Simulation summary

Ag2TeBr6 (R-3)
functional: rVV10
ΔEf: -0.61 eV per atom

MgY2Te4 (R-3m)
functional: LDA
remark: doubtful: it includes the strain energy of another functional's geometry
ΔEf: -1.20 eV per atom

LuHAt2 (P6_3/mmc)
functional: rVV10
ΔEf: -1.03 eV per atom

TiAgCu4 (F-43m)
functional: LDA
remark: doubtful: it includes the strain energy of another functional's geometry
ΔEf: -0.04 eV per atom

Cs4Rb2PAs (P-6m2)
functional: LDA
remark: doubtful: it includes the strain energy of another functional's geometry
ΔEf: -0.31 eV per atom

rock salt SrO
functional: LDA
ΔEf: -3.28 eV per atom
observed: formation enthalpy -592 kJ/mol, or -3.068 eV/atom (298 K, Kubaschewski thermochemical tables)

Zn2Pd3PtSi4 (C2)
functional: r2SCAN+SOC
ΔEf: -0.40 eV per atom

LuGaNb2O8 (Cm)
functional: r²SCAN
ΔEf: -2.91 eV per atom

Ca2CuO2I (R-3m)
functional: r²SCAN
ΔEf: -2.21 eV per atom

In2AlSb3 (I-4m2)
functional: LDA
ΔEf: -0.10 eV per atom

ReAlPb (I4mm)
functional: r²SCAN
ΔEf: 0.35 eV per atom

MgPt6Ga (P4/mmm)
functional: HSE
ΔEf: -0.64 eV per atom

SiSbH (P3m1)
functional: r2SCAN+rVV10
ΔEf: 0.16 eV per atom

Ta3TiC2 (P-3m1)
functional: GGA-PBEsol
ΔEf: -0.66 eV per atom

Ni2PtTe6 (R-3)
functional: GGA-PBEsol
ΔEf: -0.31 eV per atom

HfZrCu (I4mm)
functional: AM05+SOC
remark: doubtful: it includes the strain energy of another functional's geometry
ΔEf: -0.14 eV per atom

InAuNiSn (P3m1)
functional: r²SCAN
ΔEf: -0.21 eV per atom

MgZn3S2Te2 (R3m)
functional: r²SCAN
ΔEf: -0.79 eV per atom

Hf2TaIn (P4/mmm)
functional: PET-OMat-S (machine-learned potential)
ΔEf: -0.10 eV per atom

ZnSnN2 (R-3m)
functional: r²SCAN
ΔEf: 0.16 eV per atom

Ta4GaC2P (P-6m2)
functional: MACE-MPA-0 (machine-learned potential)
ΔEf: -0.64 eV per atom

Mg2PAt (I-42d)
functional: r²SCAN
ΔEf: -0.84 eV per atom

Cd5S3Te2 (I-4m2)
functional: rVV10
ΔEf: -0.55 eV per atom

ZrTiNi4Si4 (Cmmm)
functional: AM05
ΔEf: -0.82 eV per atom

Li2SrGeS4 (I-42m)
functional: GGA-PBEsol
ΔEf: -1.29 eV per atom

Ca2Ga3Ge (Cm)
functional: LDA
ΔEf: -0.55 eV per atom

AgIn2NiBiSb (C2)
functional: GGA-PBEsol
ΔEf: 0.04 eV per atom

LuScZnIn (I4/mmm)
functional: SCAN+rVV10
remark: doubtful: it includes the strain energy of another functional's geometry
ΔEf: -0.53 eV per atom

MgHgTe2 (P3m1)
functional: r²SCAN
ΔEf: -0.62 eV per atom

Sc3Zn2Cd (P4/mmm)
functional: r2SCAN+SOC
ΔEf: -0.40 eV per atom

Mg4IrCu3 (P4/mmm)
functional: GGA-PBEsol
ΔEf: -0.12 eV per atom

MgCdHg2S4 (Pm)
functional: r2SCAN+D3(BJ)-ATM
ΔEf: -0.77 eV per atom